DFT results

Within r2SCAN, Sn₃TiSc₂Na₂O₁₂ (No. 146) is found to have a volume of 11.8 Å³/atom.
Within SevenNet-l3i5+D3(BJ) (machine-learned potential), Na₄ZnMgSi₂Se₈ (No. 38) is found to have a volume of 26.3 Å³/atom.
Within r2SCAN, KTaO3 (R-3) is found to have a volume of 15.2 Å³/atom. As measured, KTaO3 (Pm-3m) has a volume of 12.69 Å³/atom (298 K, diffraction).
Ni₃Zr₂HfMg₃ (No. 38) was studied in PBEsol, where its volume equals 16.7 Å³/atom.
Within HSE06, CeCs₂I₃Br₃ (No. 1) (remark: doubtful: this method may have relaxed the cell to another structure than the given one) is found to have a volume of 46.0 Å³/atom.
RuV₂Ti (No. 216) was studied in PET-OMAD-S (machine-learned potential), where its volume equals 13.5 Å³/atom.
Within r2SCAN, BiSrBS₄ (No. 12) is found to have a volume of 23.8 Å³/atom.
Within AM05, SnAuAgSrS₄ (No. 5) is found to have a volume of 24.5 Å³/atom.
orthorhombic CoLa₂O₄ (No. 64) was studied in r2SCAN, where its volume equals 13.7 Å³/atom. In experiments on it, the volume is 13.50 Å³/atom (diffraction).
Within r2SCAN, Ca2AuZn3 (Cm) is found to have a volume of 21.0 Å³/atom.
Within HSE06, Au₂AgNa₃C₆ (No. 12) is found to have a volume of 18.8 Å³/atom.
Sr4Cu4Sb3As (I4mm) was studied in r2SCAN, where its volume equals 24.9 Å³/atom.
Within PBEsol, PtCo₄Ir₂ (No. 44) is found to have a volume of 12.1 Å³/atom.
Within PET-MAD-S 1.6 (machine-learned potential), Al₄AsPSb₂ (No. 10) is found to have a volume of 20.3 Å³/atom.
CaAg2Sn2 (Fmmm) was studied in PET-OMat-S (machine-learned potential), where its volume equals 25.3 Å³/atom.
VMo3 (Immm) was studied in r2SCAN, where its volume equals 15.0 Å³/atom.